First-principles data

Crystal  Space group  Functional  Remark  Result  measured
ZnAl2O4 spinel  Fd-3m, No. 227  RPBE  the highest polar mode's  zone-centre transverse optical phonon frequency 606 cm-1  -
phenakite-type Li2MoO4  -  PBE+D3  -  formation energy -2.20 eV/atom  formation enthalpy = -1520 kJ/mol (298.15 K, National Bureau of Standards evaluation of thermochemical measurements)